Simulation summary

Q: What does vdW-DF-cx give for ordered AgCl0.8Br0.2 (C2/m) (-1.5% biaxial strain parallel to (001))?
A: The calculated energy band gap is 0.96 eV.

Task: estimate the DFT (r2SCAN) result for Hf3Co3GeSi2 (P-6) (using the Ti3Co3GeSi2 cell parameters).
Answer: electronic DOS in a window of about ±0.2 eV centered on the Fermi energy 0.552 states/eV per atom

Task: estimate the DFT (PBE) result for ZrGeSi4N8 (Pm).
Answer: hole effective mass (harmonic mean over directions) 1.242 m_0

Task: estimate the WC result for Na2CuCl3 (P-3m1).
Answer: formation energy from the elements -1.40 eV/atom

Q: What does DFT-LDA give for MgCu3O4 (P-43m) (under 16 GPa pressure)?
A: The electronic DOS in a window of about ±0.2 eV centered on the Fermi energy is 0.964 states/eV per atom and the maximum atom-resolved spin moment is 0.000 Bohr magnetons.

Task: estimate the rSCAN result for InP (remark: without LO-TO splitting).
Answer: highest optical phonon frequency at Γ 297 cm⁻¹
As measured, it has a highest zone-centre phonon of 306.9 cm⁻¹ (zinc blende (B3), confocal micro-Raman).

Task: estimate the DFT (PBEsol) result for BaCaMg4As4 (P2/m) (-2.4% biaxial strain in the (001) plane, other dimensions held) (remark: doubtful).
Answer: relative permittivity εr (electronic contribution, averaged over directions) 9.428 and directionally averaged long-wavelength refractive index 3.071

Q: What does DFT (PBEsol) give for BaCuPbO4 (I4mm) (+2.25% biaxial strain parallel to (100)) (remark: doubtful)?
A: The mean biaxial stress (tension positive) is 3.321 GPa.

Task: estimate the SevenNet-l3i5 (machine-learned potential) result for PtRhCu2 (R3m).
Answer: elastic tensor component C44 49.40 GPa, ν (Hill average) 0.359, longitudinal sound velocity vl (polycrystalline) 4.621 km s⁻¹, vt (polycrystal) 2.167 km s⁻¹ and θD from the mean sound velocity 303.8 K

Task: estimate the DFT (PBE) result for wurtzite ZnS (+1% biaxial strain parallel to (0001)).
Answer: frequency of the lowest Γ-point optical mode (negative values denote imaginary frequencies) 67.50 cm⁻¹ and relative permittivity εr (electronic contribution, averaged over directions) 5.853
Experimentally, unstrained ZnS (phase not stated) has an electronic permittivity of 5.1.

Q: What does DFT (r2SCAN) give for SnC (P-6m2) (remark: doubtful: it includes the strain energy of another functional's geometry)?
A: The formation energy from the elements is 1.63 eV/atom.

Task: estimate the DFT (PBE) result for TaAs (I41md) (-0.75% biaxial strain in the (001) plane).
Answer: mean atomic volume 17.5 Å³/atom